{"compound": "Mg3CdS2Se2", "space_group": "No. 156", "system": "at 8 GPa", "method": "PBE", "lattice constant a [Å]": 4.006, "lattice constant c [Å]": 13.02, "density [g/cm³]": 3.739, "mean distance to the nearest neighbour [Å]": 2.429}
{"compound": "VTaO4", "space_group": "No. 65", "system": "on the lattice of TaNbO4", "method": "PBE", "density of states within about 0.2 eV of the Fermi level [states/eV per atom]": 0.420, "spin polarisation near the Fermi level [%]": 82.44}
{"compound": "51R-SiC", "space_group": "R3m", "system": "+1.6% biaxial strain in the (0001) plane, other dimensions held", "method": "Tersoff (force field)", "energy relative to the unstrained cell [meV/atom]": 9.716, "mean in-plane stress, positive in tension [GPa]": 9.073}
{"compound": "ordered Cd0.5Zn0.5S", "space_group": "No. 160", "method": "PBEsol", "remark": "doubtful: the k-mesh, or the interpolation on it, may be too coarse", "static dielectric constant": 9.7}
{"compound": "AlGa2N3", "space_group": "No. 186", "method": "HSE06@PBE", "calculated band gap [eV]": 3.59, "experiment": "AlGa2N3 (alloy, P63mc): band gap 4.09 eV (film, photoluminescence peak)"}
{"compound": "Ge2C", "space_group": "P3m1", "system": "at 4 GPa", "method": "GFN1-xTB (tight binding)", "density of states within about 0.4 eV of the Fermi level [states/eV per atom]": 0.133}
{"compound": "AlGaAsSb", "space_group": "No. 25", "system": "-3% biaxial strain in the (001) plane, other dimensions held", "method": "PBE", "mean distance to the nearest neighbour [Å]": 2.506, "shortest distance from Al to its first shell of neighbours [Å]": 2.469, "longest distance from Al to its first shell of neighbours [Å]": 2.612}
{"compound": "alpha-Al", "method": "EAM (force field)", "bulk modulus [GPa]": 75, "experiment": "bulk modulus 75.5 GPa (293 K)"}
{"compound": "GaAlN2", "space_group": "P3m1", "system": "+1% biaxial strain in the (0001) plane", "method": "r2SCAN", "energy relative to the unstrained cell [meV/atom]": 2.920, "mean in-plane stress, positive in tension [GPa]": 4.513}
{"compound": "ScYAl2O6", "space_group": "Fm-3m", "method": "PBEsol", "electron effective mass [electron masses]": 0.63}
{"compound": "PdCoFe2", "space_group": "No. 123", "system": "-1% biaxial strain in the (001) plane", "method": "PBEsol", "density of states within about 0.2 eV of the Fermi level [states/eV per atom]": 0.779, "mean Fermi velocity [10⁵ m/s]": 3.279, "spin polarisation near the Fermi level [%]": -59.77, "largest spin moment on one atom [μB]": 2.781, "energy relative to the unstrained cell [meV/atom]": 1.942, "mean in-plane stress, positive in tension [GPa]": -2.077}
{"compound": "ReSSe", "space_group": "R3m", "method": "LDA", "density of states within about 0.2 eV of the Fermi level [states/eV per atom]": 0.653, "mean Fermi velocity [10⁵ m/s]": 3.671}
{"compound": "Rb2OsBr6", "space_group": "Fm-3m", "method": "r2SCAN", "magnetic moment [μB per atom]": 0.22}
{"compound": "SrTiO3", "space_group": "P4mm", "method": "PBEsol", "density [g/cm³]": 5.176, "mean distance to the nearest neighbour [Å]": 2.072, "lattice constant a [Å]": 3.886, "lattice constant c [Å]": 3.899, "mean distance from the Sr site to its 8 nearest neighbours [Å]": 2.728, "experiment": "SrTiO3 (tausonite, cubic perovskite, Pm-3m): density 5.12 g/cm³"}
{"compound": "ordered Hf0.5Zr0.5S2", "space_group": "No. 115", "method": "PBEsol", "volume [Å³ per atom]": 19.9}
{"compound": "Mo6WC7", "space_group": "No. 8", "system": "+1% biaxial strain in the (100) plane", "method": "PBE", "lattice constant a [Å]": 7.551, "lattice constant b [Å]": 2.946, "lattice constant c [Å]": 13.34, "density [g/cm³]": 9.446, "mean distance to the nearest neighbour [Å]": 2.192, "shortest distance from W to its first shell of neighbours [Å]": 2.188}
{"compound": "NbTaO5", "space_group": "No. 6", "system": "+2% uniaxial strain along [100]", "method": "HSE06@PBE", "calculated smallest direct gap [eV]": 4.500}
{"compound": "VGaTe4", "space_group": "No. 187", "method": "PBE+D3(BJ)", "volume [Å³ per atom]": 24.9}
{"compound": "SnSi2O6", "space_group": "No. 21", "system": "at 2.5 GPa", "method": "r2SCAN", "lattice constant a [Å]": 5.166, "lattice constant b [Å]": 9.379, "lattice constant c [Å]": 5.836, "density [g/cm³]": 3.182, "mean distance to the nearest neighbour [Å]": 1.639}
{"compound": "Ru2LaGe2", "space_group": "No. 139", "method": "PET-OMAD-S (machine-learned potential)", "volume [Å³ per atom]": 18.3}
{"compound": "FeO", "space_group": "F-43m", "system": "on the lattice of FeN", "method": "PBE", "remark": "doubtful", "magnetic moment [μB per atom]": 1.78}
{"compound": "cristobalite-type BPO4", "system": "-3% biaxial strain in the (001) plane, other dimensions held", "method": "PET-OMat-S (machine-learned potential)", "energy relative to the unstrained cell [meV/atom]": 7.352, "mean in-plane stress, positive in tension [GPa]": -3.711}
{"compound": "Sn3Si2GeS12", "space_group": "No. 1", "method": "SevenNet-0 (machine-learned potential)", "bulk modulus [GPa]": 21}
{"compound": "BaCaTi2O6", "space_group": "P4/mmm", "method": "PBEsol", "calculated band gap [eV]": 1.81}
{"compound": "ReSTe", "space_group": "No. 187", "system": "at 2 GPa", "method": "PBE", "density of states within about 0.2 eV of the Fermi level [states/eV per atom]": 0.852}
{"compound": "α-PbO", "space_group": "No. 129", "system": "-1% biaxial strain in the (001) plane", "method": "LDA", "remark": "without LO-TO splitting", "highest zone-center phonon [cm⁻¹]": 458}
{"compound": "GaB7N4P4", "space_group": "No. 25", "method": "PBE+D3(BJ)", "formation energy [eV per atom]": -0.32}
{"compound": "CoCs3Ge4", "space_group": "No. 59", "method": "PBE", "formation energy [eV per atom]": -0.06}
{"compound": "spinel Ge3N4", "method": "TPSS", "remark": "doubtful: it includes the strain energy of another functional's geometry", "formation energy [eV per atom]": 0.05, "experiment": "Ge3N4 (phase not stated): formation enthalpy -15.1 kcal/mol (298 K)"}
{"compound": "ordered Mg0.5Zn0.5O", "space_group": "No. 166", "system": "+2% biaxial strain in the (0001) plane", "method": "PBE", "lattice constant a [Å]": 3.102, "lattice constant c [Å]": 14.64, "density [g/cm³]": 4.966, "mean distance to the nearest neighbour [Å]": 2.157, "shortest distance from Mg to its first shell of neighbours [Å]": 2.146, "longest distance from Mg to its first shell of neighbours [Å]": 2.146}
{"compound": "NiRu2Co", "space_group": "No. 187", "method": "PBE", "magnetic moment [μB per atom]": 0.21}
{"compound": "InAlPSb", "space_group": "P3m1", "method": "PBE", "remark": "doubtful", "shear modulus (Hill average) [GPa]": 26.24, "Young's modulus (Hill average) [GPa]": 67.37, "elastic constant C11 [GPa]": 89.50, "elastic constant C12 [GPa]": 38.95, "elastic constant C13 [GPa]": 24.66, "elastic constant C33 [GPa]": 111.7}